Pt2Rh9Co (P4/mmm, tetragonal) | r2SCAN meta-GGA | volume: 13.8 Å³/atom
Co3PdPt12 (P4/mmm) | r2SCAN meta-GGA | volume: 14.7 Å³/atom
Pa2IrS6 (P21/c) | r2SCAN meta-GGA | volume: 20.4 Å³/atom
Cr2K4O7 (C2, monoclinic) | r2SCAN+U | volume: 17.0 Å³/atom
Ni2Fe (C2/m, monoclinic) | r2SCAN meta-GGA | volume: 11.0 Å³/atom
Ir2La4S (C2/m, monoclinic) | r2SCAN meta-GGA | volume: 30.7 Å³/atom
Rb5CuO5C (Pmm2, orthorhombic) | r2SCAN meta-GGA | volume: 23.6 Å³/atom
TlPd3H (Pm-3m, cubic) | r2SCAN meta-GGA | volume: 13.7 Å³/atom
Mg41Ce5 (I4/m, tetragonal) | r2SCAN meta-GGA | volume: 24.6 Å³/atom; vs measured: volume 24.77 Å³/atom (diffraction)
IrRuYSi2 (I-4m2, tetragonal) | r2SCAN meta-GGA | volume: 16.4 Å³/atom
Ba3CaOs2O9 (P-3m1) | r2SCAN meta-GGA | volume: 14.1 Å³/atom
IrHfSc2 (Cmcm, orthorhombic) | r2SCAN meta-GGA | volume: 21.0 Å³/atom
ZnSc3 (Immm, orthorhombic) | r2SCAN meta-GGA | volume: 21.5 Å³/atom
Tb2SmRb3S6 (C2/m, monoclinic) | r2SCAN+rVV10 | volume: 27.5 Å³/atom
Ni2Cu3In (P6/mmm) | r2SCAN meta-GGA | volume: 13.2 Å³/atom
Ac2TlIn (Fm-3m) | r2SCAN meta-GGA | volume: 35.0 Å³/atom
K3NaSe2O6 (P-3m1, trigonal) | r2SCAN meta-GGA | volume: 17.5 Å³/atom
ZnPt2Co (Pmmm, orthorhombic) | r2SCAN meta-GGA | volume: 13.9 Å³/atom
KNaTl2O2 (Cm) | r2SCAN meta-GGA | volume: 22.0 Å³/atom
CrMoP2 (P6_3/mmc, hexagonal) | r2SCAN meta-GGA | volume: 14.3 Å³/atom
SnSr3S4 (Pmmm, orthorhombic) | r2SCAN+rVV10 | volume: 26.6 Å³/atom
RaLiBS3 (P2_1/c, monoclinic) | r2SCAN meta-GGA | volume: 22.7 Å³/atom
AlZnGd (P6_3/mmc, hexagonal) | r2SCAN meta-GGA | volume: 21.0 Å³/atom
Ni2Li3H7 (I4/mmm, tetragonal) | r2SCAN meta-GGA | volume: 7.1 Å³/atom